compound & symmetry & system & method & remark & result & experiment \\
\hline
BaCu$_2$Si & No. 59 & - & SevenNet-l3i5 (machine-learned potential) & - & lowest optical phonon at the zone centre (negative if imaginary) 42.27 cm⁻¹ & - \\
BaSrAuZn & R3m & - & HSE06 & - & formation energy -0.45 eV/atom & - \\
Ga$_2$Sb$_2$Te$_5$Se & No. 8 & - & LDA & doubtful & mean electron effective mass 0.28 m_e & - \\
Cu3AgBr4Cl4 & C2/m & - & PBEsol+DMFT & - & largest lasting moment of a d shell in the paramagnet 0.044 μB; largest instantaneous moment of a d shell 0.427 μB; mass enhancement of the quasiparticles 1.008 & - \\
Zn$_5$NiO$_6$ & No. 12 & strained +4.5% in shear between [100] and [010] & AM05 & - & largest spin moment on one atom 1.491 μB & - \\
Ag$_3$Sn & No. 139 & - & r2SCAN & - & volume 18.9 Å³/atom & Ag3Sn (Pmmn): volume 18.49 Å³/atom (diffraction) \\
TiHf2Nb3C3 & R3 & - & HSE06 & - & volume 14.5 Å³/atom & - \\
CSi$_3$ & No. 12 & - & PBEsol & - & density of states within about 0.2 eV of the Fermi level 0.160 states/eV per atom & - \\
Mn$_3$Pt$_2$ & No. 123 & under uniaxial strain of -1% in the [100] direction & r2SCAN & not the ground state & net magnetic moment 2.57 μB/atom & - \\
LaBiIn$_2$O$_6$ & No. 44 & - & SevenNet-0+D3(BJ) (machine-learned potential) & - & volume 14.2 Å³/atom & - \\
Y$_2$IrAuC & No. 123 & - & WC & - & density of states within about 0.4 eV of the Fermi level 0.372 states/eV per atom & - \\
Pb$_2$TeBr$_2$ & No. 166 & - & optB88-vdW & - & mean electron effective mass 0.24 m_e & - \\
mercury(II) hexafluorosilicate & No. 148 & - & HSE06+BSE & - & binding energy of the lowest direct exciton 2.229 eV; energy of the lowest bright exciton 4.534 eV; refractive index at 589 nm with excitons 1.571 & - \\
W5Ag & Cmmm & +2% biaxial strain in the (001) plane & r2SCAN & - & density of states within about 0.2 eV of the Fermi level 0.834 states/eV per atom; energy relative to the unstrained cell 17.43 meV/atom; mean in-plane stress, positive in tension 8.095 GPa & - \\
Cd4SSeTe2 & I-42m, tetragonal & on the lattice of Hg4SSeTe2 & WC & - & computed band gap 0.32 eV & - \\
In$_8$PAs$_5$Sb$_2$ & No. 160 & - & r2SCAN & - & density 5.463 g/cm³; mean distance to the nearest neighbour 2.652 Å; lattice constant a 4.382 Å; lattice constant c 85.98 Å; mean distance from the In site to its 4 nearest neighbours 2.686 Å & - \\
CsAlSe$_3$ & No. 9 & +0.8% (001) biaxial strain & BEEF-vdW & - & volume 36.5 Å³/atom & - \\
W$_3$Cr$_5$ & No. 123 & at the lattice parameters of V$_3$Cr$_5$ & r2SCAN & without LO-TO splitting & highest zone-center phonon frequency 383 cm-1 & - \\
Ti$_6$Zn$_2$Al$_3$In & No. 107 & - & r2SCAN+SOC & doubtful: it includes the strain energy of another functional's geometry & formation energy -0.34 eV/atom & - \\
LaZrZnCd & No. 139 & - & r2SCAN+SOC & - & volume 23.8 Å³/atom & - \\
LiScBr$_4$ & No. 10 & - & HSE06+D3 & - & computed smallest direct gap 3.741 eV & - \\
Zr$_8$CoNi$_3$ & No. 89 & - & PET-OMat-S (machine-learned potential) & - & transverse speed of sound in a polycrystal 1.696 km/s; elastic Debye temperature 216.7 K & - \\
half-Heusler ZrIrSb & - & - & PBEsol & - & static dielectric constant 22.2 & - \\
selenium & No. 63 & - & HSE06+D3 & - & lowest optical phonon at the zone centre (negative if imaginary) -69.38 cm⁻¹ & - \\
Li$_4$RaSb$_2$ & No. 166 & +1% (0001) biaxial strain & HSE06 & - & lowest optical phonon at the zone centre (negative if imaginary) 59.16 cm⁻¹ & - \\
RuSeF & P3m1 & - & rVV10 & - & lowest optical phonon at the zone centre (negative if imaginary) 163.6 cm⁻¹ & - \\
strontium monosilicide & No. 62 & - & PBEsol & - & phonon-limited resistivity at 300 K 38.0 μΩ cm & - \\
GeHfO4 & P21/c & - & r2SCAN & without LO-TO splitting & highest zone-center phonon frequency 813 cm-1 & - \\
InGa$_4$AlP$_6$ & No. 156 & - & r2SCAN & - & hole mass (harmonic mean over directions) 0.360 m_e & - \\
L12 Ni$_3$Sn & - & - & HSE06 & - & density of states within about 0.2 eV of the Fermi level 0.427 states/eV per atom; mean Fermi velocity 2.246 10⁵ m/s & - \\
Be$_3$ZnSeTe$_3$ & No. 6 & - & PET-OMAD-S (machine-learned potential) & - & volume 22.2 Å³/atom & - \\
BeMgCd$_2$Te$_4$ & No. 111 & -0.8% (001) biaxial strain & r2SCAN & - & strain normal to the (001) plane 0.990 % & - \\